Li3Pd (Fm-3m) was studied in r2SCAN meta-GGA, where its net magnetic moment equals 0.00 μB/atom.

Tb2CuO4 (I4/mmm) was studied in r2SCAN meta-GGA (remark: 4f levels left out), where its theoretical band gap equals 0.32 eV.

Within r2SCAN meta-GGA, Lu(BF₄)F₂ (Pca2₁) (remark: without LO-TO splitting) is found to have a highest zone-center phonon frequency of 1109 cm-1.

Within r2SCAN meta-GGA, ScHf₂Si₂ (P4/mbm) is found to have a volume of 18.2 Å³/atom.

La₂CeO₅ (R3̄m) (temperature: 300) was studied in DFT (PBEsol), where its share of the heat-carrying phonons' scattering that is by four-phonon collisions at 300 K by the Boltzmann equation in PBEsol equals 11 % and its free path beyond which half of the heat is carried at 300 K by the Boltzmann equation in PBEsol equals 12.2 nm.

Ba₂PtSn (Amm2) was studied in r2SCAN meta-GGA, where its volume equals 35.4 Å³/atom.

Sc₃SnC (Pm3̄m) was studied in r2SCAN+rVV10, where its formation energy equals -0.93 eV/atom.

Within phonons alone in r2SCAN, at 300 K, ThNi₂Si₂ (I4/mmm) is found to have a mean free path of electrons at 300 K in r2SCAN of 7.5 nm.

tetragonal CaWO₄ was studied in r2SCAN meta-GGA, where its electronic permittivity by r2SCAN equals 3.61. As measured, it has an electronic permittivity of 3.5 (single crystal, along c).

Within r2SCAN+rVV10, Cs₂KYCl₆ (Fm3̄m) is found to have a volume of 33.9 Å³/atom.

YScAu₂Si₂ (P6̄m2) was studied in r2SCAN meta-GGA, where its formation energy equals -0.86 eV/atom.

AgBaO2 (P4/mmm) was studied in r2SCAN+rVV10, for the best-conducting or the mean polarisation, where its photon energy at which transitions between bands give an ε2 of 1 for the best-conducting or the mean polarisation equals 1.51 eV and its energy of the lowest plasmon for the best-conducting or the mean polarisation equals 2.36 eV.

Within PBEsol, for one domain at 0 K, Li₄(BH₄)Cl₃ (Cc) is found to have a size of the longitudinal piezoelectric coefficient d along c of 26.1 pC/N.

Within r2SCAN, for the best-conducting or the mean polarisation, BaRhPd (Imma) is found to have an energy of the lowest plasmon for the best-conducting or the mean polarisation of 8.81 eV.

Within r2SCAN meta-GGA, RbGeBr₃ (R3m) is found to have an electronic permittivity of 5.54.

AlSn₂Cl₇ (P31m) was studied in rev-vdW-DF2, where its formation energy equals -1.36 eV/atom.

Within r2SCAN meta-GGA, Cu₈P (Cmcm) is found to have a volume of 11.6 Å³/atom.

NaDyPb₂ (P4/mmm) was studied in PBEsol, harmonic, where its lowest optical phonon at Γ (negative if imaginary) by PBEsol equals 45 cm⁻¹, its highest phonon at Γ without the LO shift by PBEsol equals 143 cm⁻¹, its lowest phonon among the waves that double the cell (negative if imaginary) by PBEsol equals 15 cm⁻¹, its most imaginary phonon (negative, or 0 if there is none) by PBEsol equals 0 cm⁻¹, its top of the phonon spectrum by PBEsol equals 162 cm⁻¹ and its mean phonon frequency by PBEsol equals 81 cm⁻¹.

ScHf₂ZrN₄ (P4/mmm) was studied in r2SCAN meta-GGA, where its density equals 9.81 g/cm³, its energy above competing phases equals 29 meV/atom, its cohesive energy equals 7.21 eV/atom and its states at Fermi level equals 0.26 per eV per atom.

Ni₂Ga₃ (P3̄m1) was studied in DFT (PBEsol), where its phonon-limited resistivity at 300 K along the best direction equals 6.51 μΩ cm, its ratio of the highest to the lowest resistivity by direction equals 1.47, its phonon-limited resistivity at 77 K by Ziman's formula equals 1.01 μΩ cm, its rise of the phonon-limited resistivity with temperature at 300 K equals 0.37 % per K, its Drude lifetime of the electrons at 300 K equals 22.3 fs and its plasma energy in PBEsol equals 5.49 eV.

TaNb2InC2 (P63/mmc) was studied in r2SCAN meta-GGA, where its net magnetic moment equals 0.00 μB/atom.

ordered chalcopyrite ZnSnP₂ was studied in r2SCAN meta-GGA, where its mean electron effective mass equals 0.11 m_e.

BaAu2H (Imm2) was studied in r2SCAN meta-GGA, where its phonon-limited resistivity at 300 K equals 21.8 μΩ cm.

Within r2SCAN meta-GGA, KBi(CO3)2 (R-3) is found to have a theoretical band gap of 4.16 eV.

Hg₅As₂I₄ (I4̄) was studied in r2SCAN+rVV10, where its hole mass in the heaviest direction equals 1.49 mₑ, its holes' distance to the next band at their edge equals 0.24 eV, its electrons' least distance to the next band, among the states near their edge equals 1.71 eV, its holes' least distance to the next band, among the states near their edge equals 0.02 eV, its distance from the electrons' edge to the other spin's equals 0.00 eV and its distance from the holes' edge to the other spin's equals 0.00 eV.

Within r2SCAN meta-GGA, Ba2LuCuO4 (P4/mmm) is found to have a density of 6.49 g/cm³, an energy above competing phases of -3 meV/atom and a cohesive energy of 5.70 eV/atom.

Within an optimally tuned hybrid with spin-orbit coupling, AsTeI (P3m1) is found to have a theoretical band gap of 1.02 eV.

HoTaO₄ (P2/c) was studied in GW (G0W0@r2SCAN) (remark: 4f levels left out), where its theoretical band gap equals 6.30 eV.

pyrite-type PtSb₂ (Pa3̄) was studied in r2SCAN meta-GGA, where its volume equals 22.9 Å³/atom. When it is measured, the volume is 22.28 Å³/atom (diffraction).

KLiCdO2 (P21/c) was studied in the Bethe-Salpeter equation (on r2SCAN's bands), where its binding energy of the lowest singlet exciton by the Bethe-Salpeter equation equals 0.461 eV, its height of the first bright exciton above the lowest singlet equals 0.000 meV, its separation of the lowest singlet from the first that isn't dark equals 0.000 meV, its total oscillator strength of the first bright exciton equals 0.52 per nm³ and its best-polarised oscillator strength of the first bright exciton equals 1.6 per nm³.

Within r2SCAN+rVV10, for the best-conducting or the mean polarisation, BaCoRuP₂ (I4̄m2) is found to have an energy of the lowest plasmon for the best-conducting or the mean polarisation of 13.30 eV.

Within r2SCAN meta-GGA, LiPb₂ (I4₁/amd) is found to have a width of the hyperbolic range of photon energy of 0.00 eV, a chroma C* of 2, a lightness L* of 91, a redness a* of 1, a yellowness b* of 2 and a least plasma energy over polarisations of 4.85 eV.